Computed values

Se (P3_121), +3% biaxial (0001) strain at constant perpendicular cell length | PBEsol+D3(BJ) (remark: without LO-TO splitting) | maximum zone-center phonon frequency (no LO-TO splitting) 200 cm⁻¹ [observed: unstrained Se (trigonal, P3121): highest zone-centre phonon 237 cm⁻¹ (A1 Raman)]
rhombohedral perovskite LaAlO3 | DFT-LDA (remark: without LO-TO splitting) | maximum zone-center phonon frequency (no LO-TO splitting) 778 cm⁻¹
ordered ScIn0.5Al0.5O3 (P-6m2) | SevenNet-l3i5+D3(BJ) (machine-learned potential) (remark: without LO-TO splitting) | maximum zone-center phonon frequency (no LO-TO splitting) 764 cm⁻¹
antiperovskite Ca3PbO (Pm-3m) | r2SCAN meta-GGA (remark: without LO-TO splitting) | maximum zone-center phonon frequency (no LO-TO splitting) 295 cm⁻¹
Pb2SnNbO6 (P4/mmm) | SevenNet-l3i5 (machine-learned potential) (remark: without LO-TO splitting) | maximum zone-center phonon frequency (no LO-TO splitting) 599 cm⁻¹
La2CdGa (Amm2) | PET-OMAD-S (machine-learned potential) (remark: doubtful: it relaxed to a cell whose proportions differ from the given one's by over 8%; without LO-TO splitting) | maximum zone-center phonon frequency (no LO-TO splitting) 144 cm⁻¹
MoAsBr (R3m), under an applied pressure of 0.5 GPa | PET-MAD-S 1.6+D3(BJ) (machine-learned potential) (remark: without LO-TO splitting) | maximum zone-center phonon frequency (no LO-TO splitting) 318 cm⁻¹
WMoRu6 (P-6m2) | MACE-MPA-0 (machine-learned potential) (remark: without LO-TO splitting) | maximum zone-center phonon frequency (no LO-TO splitting) 193 cm⁻¹
CuInSn (P3m1) | PET-OMat-S (machine-learned potential) (remark: without LO-TO splitting) | maximum zone-center phonon frequency (no LO-TO splitting) 165 cm⁻¹
antifluorite Li2Te | DFT (PBE) (remark: without LO-TO splitting) | maximum zone-center phonon frequency (no LO-TO splitting) 294 cm⁻¹
β-Sn (I4_1/amd) | DFT (PBEsol) (remark: without LO-TO splitting) | maximum zone-center phonon frequency (no LO-TO splitting) 132 cm⁻¹ [observed: highest zone-centre phonon 125.1 cm⁻¹ (beta-Sn, body-centred tetragonal, 300 K, Raman scattering)]
GaInAlN3 (Imm2) | MACE-MPA-0 (machine-learned potential) (remark: without LO-TO splitting) | maximum zone-center phonon frequency (no LO-TO splitting) 579 cm⁻¹
wurtzite GaN, under biaxial strain of +1.6% in the (10-10) plane | Tersoff (force field) (remark: without LO-TO splitting) | maximum zone-center phonon frequency (no LO-TO splitting) 771 cm⁻¹ [observed: unstrained GaN (P63mc): highest zone-centre phonon 692 cm⁻¹ (300 K, inelastic x-ray scattering)]
LiMg7 (P-6m2), under biaxial strain of +1% in the (0001) plane | r2SCAN meta-GGA (remark: without LO-TO splitting) | maximum zone-center phonon frequency (no LO-TO splitting) 301 cm⁻¹
WS2 (P63/mmc), +2% uniaxial strain along [11-20], other dimensions held | GFN1-xTB (tight binding) (remark: without LO-TO splitting) | maximum zone-center phonon frequency (no LO-TO splitting) 444 cm⁻¹ [observed: WS2 (P63/mmc): highest zone-centre phonon 438 cm⁻¹ (at 300 K, by infrared reflectance, on a pressed pellet)]
C, sheet, under an in-plane biaxial strain of -2.4% | DFT (PBEsol) (remark: without LO-TO splitting) | maximum zone-center phonon frequency (no LO-TO splitting) 1725 cm⁻¹
ordered ZrSe0.5S0.5 (Imm2) | GFN1-xTB (tight binding) (remark: without LO-TO splitting) | maximum zone-center phonon frequency (no LO-TO splitting) 211 cm⁻¹
LaAgO2 (P6_3/mmc), under an applied pressure of 5 GPa | BLYP (remark: without LO-TO splitting) | maximum zone-center phonon frequency (no LO-TO splitting) 615 cm⁻¹
ScAl3O6 (R3) | MACE-MPA-0 (machine-learned potential) (remark: without LO-TO splitting) | maximum zone-center phonon frequency (no LO-TO splitting) 704 cm⁻¹
Ta7WCN5 (Amm2) | SevenNet-l3i5 (machine-learned potential) (remark: without LO-TO splitting) | maximum zone-center phonon frequency (no LO-TO splitting) 596 cm⁻¹
Pb2ZrTiO6 (P4/mmm) | DFT (PBEsol) (remark: without LO-TO splitting) | maximum zone-center phonon frequency (no LO-TO splitting) 740 cm⁻¹
double perovskite Cs2AgInBr6 (Fm-3m), at 6 GPa | PET-MAD-S 1.6 (machine-learned potential) (remark: without LO-TO splitting) | maximum zone-center phonon frequency (no LO-TO splitting) 232 cm⁻¹
B2 NiZn, -3.6% [001] uniaxial strain | MACE-MPA-0 (machine-learned potential) (remark: without LO-TO splitting) | maximum zone-center phonon frequency (no LO-TO splitting) 219 cm⁻¹
In2GaP3 (Imm2) | r2SCAN meta-GGA (remark: without LO-TO splitting) | maximum zone-center phonon frequency (no LO-TO splitting) 366 cm⁻¹